Simulation summary

Sr3SiO (space group Pnma), +1.5% shear strain between [100] and [010]
functional: PBEsol
computed band gap: 0.3 eV
measured: Sr3SiO (Pnma): optical gap 0.84 eV (from a Tauc plot for a direct gap, at room temperature, by diffuse reflectance, on a pressed powder)

SrMnWO6 (space group P312)
functional: HSE06
computed band gap: 3.8 eV

BaB2HfO6 (space group R-3)
functional: HSE06
computed band gap: 6.7 eV

HfCrNb2C4 (space group C2/m)
functional: r2SCAN
computed band gap: 0.0 eV

In2Ga5P7 (space group R3m), +3% uniaxial strain along [0001]
functional: HSE06
computed band gap: 1.5 eV

Mg2Cd2TeSe3 (space group P1)
functional: PBEsol
computed band gap: 1.4 eV

TiPtRu2Si4 (space group Pm)
functional: LAK
computed band gap: 0.0 eV

Mn3MoO6 (space group R-3)
functional: optB88-vdW+U
computed band gap: 0.9 eV

HfNbGaC (space group P-6m2)
functional: TM
computed band gap: 0.0 eV

AgNCO (space group R3m)
functional: DD-RSH-CAM
computed band gap: 5.3 eV

Mn3Fe2Ni2 (space group R3m)
functional: HSE06
computed band gap: 0.0 eV

Ni4VSi3 (space group Cmm2)
functional: HSE06
computed band gap: 0.0 eV